Calculated properties

Calculations on LiNaS2Zn (P3m1) ((0001) plane strained biaxially by +1.5%) with WC yield a directionally averaged hole effective mass (harmonic mean) of 0.679 m_0.
Calculations on WRhNi2 (I4/mmm) with AM05 yield a density of electronic states g(E) within roughly 0.2 eV on either side of the Fermi level of 0.702 states/eV per atom and an average electron speed at the Fermi level of 3.310 10⁵ m/s.
Calculations on Co3Si (P63/mmc) (+1% [0001] uniaxial strain) with GGA-PBEsol yield a cell volume per atom of 10.2 Å3/atom.
Calculations on CdCl6CsGa (P312) with AM05 yield a theoretical minimum direct band gap of 3.707 eV.
Calculations on CrRh3 (Pm-3m) (+2.4% [111] uniaxial strain) with r²SCAN yield a lattice parameter a of 3.811 Å, a theoretical density of 10.83 g/cc, an average nearest-neighbor distance of 2.670 Å, a minimum first-shell coordination distance d_min of Cr of 2.670 Å, a longest center-to-vertex distance in the Cr coordination polyhedron of 2.720 Å and a ⟨ε⊥⟩ of -0.393 %.
Calculations on C10H16N2O2 (P-1) (under 1 GPa pressure) with SevenNet-0+D3(BJ) (machine-learned potential) (remark: doubtful: it relaxed to a cell whose proportions differ from the given one's by over 8%) yield a cell volume per atom of 7.4 Å3/atom. Experimentally, C10H16N2O2 (P-1) at ambient pressure has a volume of 8.25 Å³/atom (150 K, diffraction).
With rMS-RPBEl, we obtain for In6AlN3As4 (R3m) (remark: doubtful: it includes the strain energy of another functional's geometry) an enthalpy of formation of 0.28 eV atom⁻¹.
Calculations on CoGaTe8V3 (R3m) with PBEsol+DMFT (remark: doubtful: the cell's symmetry or starting geometry may have kept it from a lower structure) yield a largest screened d-shell local moment in the paramagnetic phase of 1.365 μB, a highest instantaneous on-site magnetic moment of the d electrons of 2.263 μB and a mass enhancement m*/m of 2.781.